Computed values

According to revPBE, Nb₂CN (I4/mmm) (remark: doubtful: it includes the strain energy of another functional's geometry) has a formation energy of -0.84 eV per atom.

At the WC level, K₂AuInI₆ (P4/mmm) (remark: doubtful: it includes the strain energy of another functional's geometry) shows a formation energy of -0.89 eV per atom.

According to PW91, BaTiCO (P3m1) has a formation energy of -1.22 eV per atom.

At the PET-MAD-S 1.6 (machine-learned potential) level, Zr₃Mo₃Bi₂ (R32) shows a formation energy of -0.01 eV per atom.

According to DFT (PBEsol), AlNbO4 (P-4m2) has a formation energy of -2.73 eV per atom.

According to RPBE, Mg₂TiSiO₆ (R3) has a formation energy of -2.58 eV per atom.

According to revPBE, Fe₃PtNi₂ (C2/m) (remark: doubtful: it includes the strain energy of another functional's geometry) has a formation energy of -0.15 eV per atom.

At the DFT (PBEsol) level, CoNiSnS4 (Cm) shows a formation energy of -0.41 eV per atom.

At the DFT (PBEsol) level, ordered Sn₀.₁Si₀.₉ (R3m) (remark: doubtful: it includes the strain energy of another functional's geometry) shows a formation energy of 0.07 eV per atom.

At the DFT (PBEsol) level, AgInSTe (I212121) shows a formation energy of -0.30 eV per atom.

According to PET-OMAD-S (machine-learned potential), Ga5P2Bi3 (Imm2) has a formation energy of -0.06 eV per atom.

According to r2SCAN+rVV10, ordered Si₀.₅Ge₀.₅ (P6₃/mmc) has a formation energy of 0.45 eV per atom.

According to DFT-LDA, ordered Hf₀.₅Ti₀.₅Cl₄ (P2) (remark: doubtful: it includes the strain energy of another functional's geometry) has a formation energy of -1.90 eV per atom.

According to r2SCAN meta-GGA, strontium disilicide (SrSi₂) (P6/mmm) has a formation energy of -0.35 eV per atom. In experiments on SrSi2 (I41/amd), the formation enthalpy is -120.9 kJ/mol (298 K, Knudsen effusion mass spectrometry and weight loss).

At the PET-OMAD-S (machine-learned potential) level, Ga₂AlSb₃ (P6₃mc) shows a formation energy of -0.12 eV per atom.

At the MACE-MPA-0 (machine-learned potential) level, Mg3ZnS4 (P4/mmm) shows a formation energy of -1.19 eV per atom.